Benchmark for UGeS (P4/nmm)

Lattice constant c. Calculations give 7.949 Å with PBEsol. Measurements give 8.305 Å (diffraction).